crystal; symmetry; system; expt.; method; remark; result
AgAlSe2; P3m1; -; AgAlSe2 (I-42d): volume 23.83 Å³/atom (diffraction); SevenNet-0 (machine-learned potential); -; cell volume per atom 22 A^3/atom
RbMgRhCl6; P312; -; -; HISS; doubtful; mh* (harmonic average over directions) 5.980 mₑ
Mg8Au3Bi2; Cmmm; neutral Au vacancy (12-fold site), 26-atom cell; -; r2SCAN+rVV10; doubtful; DOS within ~0.4 eV of EF 0.281 states/eV per atom
PdAg3(10-11); P63/mmc; 10.1 Å film; -; r2SCAN+D3(BJ); -; DOS within ~0.2 eV of EF 0.239 states/eV per atom
Ir8Co; I4/mmm; -; -; CHGNet 0.3.0 (machine-learned potential); -; cell volume per atom 14 A^3/atom
RhPdZnGa(110); P4mm; 8.6 Å film; -; r2SCAN+rVV10; -; theoretical bandgap 0.0 eV
V4Cr5(110); I4/mmm; 12.2 Å film; -; PBEsol; -; DOS within ~0.2 eV of EF 0.897 states/eV per atom
InAl3B2P6; P1; neutral B vacancy (site 2 of 2), 24-atom cell; -; r2SCAN; -; "theoretical largest Eg near the Fermi energy 0.404 eV; theoretical energy gap between occupied and unoccupied states 0.000 eV"
Ag3In4Sn; P3m1; neutral interstitial N atom, 32-atom cell; -; r2SCAN+SOC; doubtful; DOS within ~0.4 eV of EF 0.354 states/eV per atom
Ca2MnI6; P-31m; -; -; SOGGA; doubtful; mh* (harmonic average over directions) 1.077 mₑ
Hf3PtSe8; C2/m; two-dimensional structure, 1 layer; -; N12; -; theoretical minimum direct band gap 0.619 eV
BeCuAgCl4; I-4; -; -; PBEsol+U; -; mh* (harmonic average over directions) 1.251 mₑ
Ag4TeSe5(110); I4/m; 18.5 Å film; -; r2SCAN+SOC; -; work function Φ 5.0 eV
Mg4SeO3; Pm-3m; -; -; HSE06; -; "E_onset (α = 10 μm⁻¹) 5.818 eV; power reflection coefficient at 589 nm 9.941 %; optical constant n at 589 nm 1.921; extinction coefficient κ (λ = 589 nm) 0.000; optical constant n at 193 nm 2.457; extinction coefficient κ (λ = 193 nm) 0.220"
La2PtAl3; R-3m; neutral vacant Pt site, 24-atom cell; -; rMS-RPBEl; -; DOS within ~0.4 eV of EF 0.570 states/eV per atom
Cu2ZnSiS3Se; Ama2; -; -; vdW-DF; doubtful: it includes the strain energy of another functional's geometry; ΔEf -0.5 eV/atom